First-principles data

Within r²SCAN, monoclinic Ba₂Au₂Sn [No. 15] is found to have an absorption cross section per particle volume (C_abs/V) for a small sphere immersed in water, 400 to 700 nm of 27 μm²/μm³ and an absorption cross section per particle volume (C_abs/V) for a small sphere immersed in water, 700 to 1350 nm of 5.8 μm²/μm³.
Within r²SCAN, ScAg3Zn4 [P4/mmm] is found to have a volume per atom of 16 Å3/atom.
Ni3Te2 [P21/m] was studied in r²SCAN, where its ε′(633 nm) equals -5.1 and its imaginary part of the dielectric function at 633 nm equals 11.
orthorhombic K₂CePd₃S₆ [No. 69] was studied in r²SCAN+rVV10, where its distance between the nearest palladium and sulfur atoms equals 2.34 angstrom, its distance between the nearest cerium and sulfur atoms equals 2.74 angstrom and its distance between the nearest potassium and sulfur atoms equals 3.17 angstrom.
tetragonal Pd₄Cu₅Au [No. 123] was studied in r²SCAN, where its volume per atom equals 13 Å3/atom.
Within r²SCAN, Ac4Tc6O19 [I23] is found to have a Fermi-level DOS including spin-orbit effects of 0.16 per eV per atom.
Within r²SCAN, tetragonal Ba₂AgAu₄Ga₃ [No. 115] is found to have a heat of formation of -0.6 eV per atom.
Zr3ZnS [Cmcm] was studied in r²SCAN, where its ⟨V_Bader⟩(Zr) equals 17.8 Å^3, its ⟨V_Bader⟩(Zn) equals 24.1 Å^3 and its ⟨V_Bader⟩(S) equals 20.9 Å^3.
orthorhombic Ba₂InSnS₅ [No. 36] was studied in r²SCAN+rVV10, where its bulk modulus K equals 43 GPa.
tetragonal Ta₅Ga₂Sn [No. 140] was studied in r²SCAN, where its Sn 5s orbital occupancy per atom equals 1.2, its barycentre of the filled part of the Sn 5s band referenced to the Fermi energy equals -8.64 eV, its Sn 5p orbital occupancy per atom equals 2.9 and its barycentre of the filled part of the Sn 5p band referenced to the Fermi energy equals -3.53 eV.
tetragonal Sc₂HfAuN [No. 123] was studied in r²SCAN, where its dip position in the reflection spectrum equals 670 nm and its R_min at the reflectivity dip equals 38 %.
alpha-TeO2 [P41212] was studied in HSE06, where its calculated smallest direct gap equals 4.22 eV, its calculated energy gap including spin-orbit interaction equals 4.06 eV and its calculated smallest same-k valence-to-conduction gap with SOC equals 4.12 eV. Measurements on it find a smallest direct gap of 3.79 eV (alpha-TeO2 (paratellurite), powder, diffuse reflectance spectroscopy) and a band gap of 3.58 eV (powder, 295 K, diffuse reflectance).